At the DFT-r2SCAN level, BaAgAuZn in R3m shows an average volume per atom of 25.8 Å³ per atom.
At the DFT-r2SCAN level, Tl2RhNp3O12 in P1 shows an average volume per atom of 17.7 Å³ per atom.
At the r²SCAN+rVV10 level, TlCd2InCl6 in C2/c shows an average volume per atom of 28.0 Å³ per atom.
At the DFT-r2SCAN level, Li4Br3F in Pmn2_1 shows an average volume per atom of 20.3 Å³ per atom.
According to r²SCAN+rVV10, C16H6CuN8 in P-1 has an average volume per atom of 12.1 Å³ per atom.
At the DFT-r2SCAN level, Mg2PaNpO8 in Cmmm shows an average volume per atom of 12.7 Å³ per atom.
According to DFT-r2SCAN, ErTl in Pm-3m has an average volume per atom of 26.1 Å³ per atom. Experimentally, it has a volume of 25.64 Å³/atom (diffraction).
According to DFT-r2SCAN, Ti4Ni15Sb in P4/mmm has an average volume per atom of 11.6 Å³ per atom.
At the DFT-r2SCAN level, MnNi12In3 in P4/mmm shows an average volume per atom of 12.3 Å³ per atom.
At the DFT-r2SCAN level, Cu5Sn2S7 in Cc shows an average volume per atom of 19.5 Å³ per atom. In experiments on Cu5Sn2S7 (C2), the volume is 19.59 Å³/atom (293 K, diffraction).
At the DFT-r2SCAN level, Sr2PtGa in P2_1/m shows an average volume per atom of 29.0 Å³ per atom.
At the DFT-r2SCAN level, BaRh(BO3)2 in R-3 shows an average volume per atom of 12.4 Å³ per atom.
According to r²SCAN+rVV10, AuGeTe3 in C2/m has an average volume per atom of 30.7 Å³ per atom.
At the DFT-r2SCAN level, Ac2ZnTiO6 in P4mm shows an average volume per atom of 12.8 Å³ per atom.
According to r²SCAN+rVV10, C12H16FNO4 in P-1 has an average volume per atom of 8.4 Å³ per atom.
At the DFT-r2SCAN level, ZnRhTeO6 in P-31c shows an average volume per atom of 11.1 Å³ per atom.
According to r²SCAN+U, AlVWO6 in P-31c has an average volume per atom of 10.2 Å³ per atom.
According to DFT-r2SCAN, MgCr6P4 in P-6m2 has an average volume per atom of 13.9 Å³ per atom.
At the DFT-r2SCAN level, CmHTe in P-6m2 shows an average volume per atom of 20.7 Å³ per atom.
At the r²SCAN+rVV10 level, Pt3Te8 in R-3 shows an average volume per atom of 25.1 Å³ per atom.
At the r²SCAN+rVV10 level, LiTl2AcCl6 in P2_1/c shows an average volume per atom of 28.6 Å³ per atom.
At the r²SCAN+rVV10 level, ordered Cs0.5K0.5AuTe in P-3m1 shows an average volume per atom of 33.0 Å³ per atom.
At the DFT-r2SCAN level, TaNi2Ir in Amm2 shows an average volume per atom of 13.1 Å³ per atom.
At the DFT-r2SCAN level, NaZnHSe in R-3m shows an average volume per atom of 18.2 Å³ per atom.